PBEsol run on Ti2W7 intermetallic (P-3m1) finished: energy of formation = -0.09 eV per atom
PBEsol run on Ta3MoN2 (P3m1) finished: energy of formation = -0.75 eV per atom
r2SCAN-L run on Cu3AsS4 (Pm) (remark: doubtful: it includes the strain energy of another functional's geometry) finished: energy of formation = -0.20 eV per atom [experiment: Cu3AsS4 (Pmn21): formation enthalpy -172.2 kJ/mol, or -0.2231 eV/atom (powder, 298 K, EMF)]
RPA@r2SCAN run on Nb4ZnC2As (P-6m2) finished: energy of formation = -0.59 eV per atom
r2SCAN run on RuNiPt5Al intermetallic (Pmm2) finished: energy of formation = -0.24 eV per atom
r2SCAN run on Sc4SiGeS2 (P2/m) finished: energy of formation = -1.48 eV per atom
r2SCAN+D3(BJ) run on orpiment (As2S3) (P21/c) finished: energy of formation = -0.23 eV per atom [experiment: formation enthalpy -22.156 kcal/mol (orpiment, 298 K)]
r2SCAN+rVV10 run on C7H7NO2S4 (P21/c) (remark: doubtful: it includes the strain energy of another functional's geometry) finished: energy of formation = -0.22 eV per atom
PBEsol run on Hf2FeIn intermetallic (P4/mmm) finished: energy of formation = -0.25 eV per atom
PBEsol run on PtNi7 intermetallic (Cmmm) finished: energy of formation = -0.03 eV per atom
PBEsol run on Mg3HgZn2S6 (Cm) finished: energy of formation = -1.00 eV per atom
LDA run on molybdenum ruthenium germanide (MoRuGe) (P-6m2) finished: energy of formation = -0.19 eV per atom
PBEsol run on AuInTeSe (P4mm) finished: energy of formation = -0.15 eV per atom
SG4 run on CuPdSn6 intermetallic (R-3) finished: energy of formation = -0.16 eV per atom
r2SCAN-L run on sodium lanthanum hafnium oxide (NaLaHf2O6) (R3) finished: energy of formation = -3.49 eV per atom
BEEF-vdW run on thallium rubidium tin oxide (TlRbSn2O3) (R-3m) finished: energy of formation = -1.27 eV per atom
PBEsol run on PbCu2SiTe4 (I222) finished: energy of formation = -0.02 eV per atom
MACE-MPA-0 (machine-learned potential) run on cobalt palladium germanide (Co3Pd2Ge3) (P3m1) finished: energy of formation = -0.01 eV per atom
SevenNet-0 (machine-learned potential) run on TaMoRuIr5 intermetallic (Pmm2) finished: energy of formation = -0.47 eV per atom
PET-OMat-S (machine-learned potential) run on cobalt gold silicide (Co2Au5Si) (Pbam) finished: energy of formation = 0.06 eV per atom
OFR2 run on YGa12 intermetallic (Fm-3m) finished: energy of formation = 0.03 eV per atom
optB88-vdW run on MgCd3Zn2S6 (Cm) (remark: doubtful: it includes the strain energy of another functional's geometry) finished: energy of formation = -0.99 eV per atom
WC run on sodium bismuth titanium oxide (NaBiTi2O6) (C2/c) (remark: doubtful: it includes the strain energy of another functional's geometry) finished: energy of formation = -2.44 eV per atom
MS2 run on Sr2HFBr2 (P-4m2) finished: energy of formation = -2.39 eV per atom